{"compound": "gamma-GaSe", "space_group": "R3m", "method": "r2SCAN+D3(BJ)", "unit-cell edge length a [Å]": 3.754, "lattice parameter c [Å]": 24.09, "volumetric mass density [g/cm³]": 5.040, "mean nearest-neighbour (NN) spacing [Å]": 2.443, "minimum first-shell distance around Ga [Å]": 2.429, "maximum first-shell bond length around gallium [Å]": 2.457, "observed": "a = 3.755, c = 23.92 Å (3-layer polytype); GaSe (hexagonal, layered): density 5.03 g/cm³"}
{"compound": "C15 ZrV2", "method": "r2SCAN", "volumetric mass density [g/cm³]": 6.510, "mean nearest-neighbour (NN) spacing [Å]": 2.741, "unit-cell edge length a [Å]": 7.331, "average Zr-site bond length (16 nearest neighbors) [Å]": 3.073, "observed": "density 6.4 g/cm³, a = 7.44 Å (C15, X-ray diffraction)"}
{"compound": "ordered HgSe0.5Te0.5", "space_group": "P3m1", "system": "+2.4% uniaxial strain along [11-20]", "method": "LDA", "strain-induced change in total energy [meV atom⁻¹]": 1.972, "uniaxial tensile stress (negative in compression) [GPa]": 0.866}
{"compound": "W6Ag", "space_group": "Fmmm", "system": "+1.6% biaxial strain in the (100) plane", "method": "PBEsol", "remark": "doubtful", "strain-induced change in total energy [meV atom⁻¹]": 10.20}